HSE predicts that PdFeOTe (P4/nmm) (at 1.5 GPa) has a magnetization M of 1.1 μB/atom.
HSE gives 2H-SiC ([11-20], [1-100] shear strain component = +2.4%) a calculated smallest direct gap of 5.021 eV. When unstrained SiC (3C, F-43m) is measured, the smallest direct gap is 5.8 eV (X5v-X1c critical point transition, assigned with band calculation, reflectivity).
GGA-PBEsol predicts that Ga2AlN3 (P3m1, trigonal) (under uniaxial strain of +1% in the [0001] direction) has a strain energy E_s of 1.162 meV atom⁻¹ and a uniaxial stress σ (positive in tension) of 3.734 GPa.
HSE gives KZnP (P6_3/mmc, hexagonal) a formation enthalpy of -0.5 eV/atom.
r²SCAN gives Ag2Al (P2_1/m, monoclinic) a formation enthalpy of 0.0 eV/atom.
BEEF-vdW gives TiTa2Sb (P42/mmc) a volume per atom of 18 Å³/atom.
DFT-LDA gives Zn2Ga2Sn (P-3m1, trigonal) a volume per atom of 19 Å³/atom.
r2SCAN+D3(BJ) predicts that Ru2ZrGe (P4/mmm) has an electronic density of states near the Fermi level (within about 0.4 eV) of 0.206 states/eV per atom.
PET-OMAD-S (machine-learned potential) predicts that ZrSiSe (P4/nmm, tetragonal) has a volume per atom of 18 Å³/atom. As measured, ZrSiSe (P4/nmm) has a volume of 18.30 Å³/atom (diffraction).
r²SCAN predicts that SrZn2PbTeSe3 (Pm, monoclinic) (remark: without LO-TO splitting) has a highest-frequency Γ mode without LO–TO splitting of 230 cm⁻¹.
AM05 gives K3MgCoBiO6 (C2, monoclinic) (remark: doubtful: it includes the strain energy of another functional's geometry) an energy of mixing ΔE_mix (reference states: K3Mg2BiO6 and K3Co2BiO6, both in space group C2/m) of 4.448 meV atom⁻¹.
r2SCAN+rVV10 predicts that PbZn3Te4 (R3m, rhombohedral) has a formation enthalpy of -0.4 eV/atom.
r2SCAN+SOC gives Nb2CN (Pmmn, orthorhombic) a volume per atom of 11 Å³/atom.
BEEF-vdW gives SrLaInSn (F-43m) an electronic density of states near the Fermi level (within about 0.2 eV) of 0.729 states/eV per atom, a Fermi velocity averaged over the Fermi surface of 5.314 10⁵ m/s, an arithmetic mean of the Voigt and Reuss shear moduli of 15.47 GPa, a Hill-averaged Young's modulus of 40.64 GPa, a C11 of 44.33 GPa and a C12 of 32.38 GPa.
HSE gives Sr5Mg (P4/mmm, tetragonal) (remark: doubtful: it includes the strain energy of another functional's geometry) a formation enthalpy of 0.0 eV/atom.
rSCAN predicts that MgZr2C (R3m, rhombohedral) has an electronic density of states near the Fermi level (within about 0.2 eV) of 0.660 states/eV per atom and a Fermi velocity averaged over the Fermi surface of 3.114 10⁵ m/s.